First-principles data

Crystal, Symmetry, System, measured, Theory, Remark, Result
Ru5AuGa6, "Immm, orthorhombic", -, -, PBEsol, -, density of states N(E) averaged over approximately EF ± 0.4 eV 0.497 states/eV per atom
ScSe, "P6_3/mmc, hexagonal", -, -, PBEsol, -, lattice parameter a 3.732 angstrom; unit cell dimension c 6.613 angstrom
WCo5, "P-62m, hexagonal", "(10-10) slab, film 11.3 angstroms in thickness", -, PBEsol+DMFT, -, largest long-lived d-shell local moment in the paramagnetic state 0.908 μB; maximum instantaneous local moment of a d shell 1.621 μB; mass enhancement m*/m 2.055
Hg4N2ICl, "P6_3/mmc, hexagonal", -, -, PET-OMat-S (machine-learned potential), -, Debye temperature from elastic constants 160.3 K
Zr6IrSb2, "P31m, trigonal", "neutral Zr vacancy defect (13-fold site), 27-atom supercell, elemental reference states", -, HSE06, doubtful: it includes the strain energy of another functional's geometry, formation enthalpy 3.12 eV
epsilon-FeSi-type NiSi, -, -, NiSi (Pnma): volume 12.09 Å³/atom (diffraction), optPBE-vdW, -, average volume per atom 11.7 A^3/atom
WReS3Se, "Cm, monoclinic", "free-standing 2D crystal, 3 ML", -, rVV10, -, cleavage energy 0.51 J/m²
PuRu2, Fd-3m, "neutral Pu vacancy, 24-atom cell, Ru-rich", -, MACE-MPA-0 (machine-learned potential), -, formation enthalpy 2.64 eV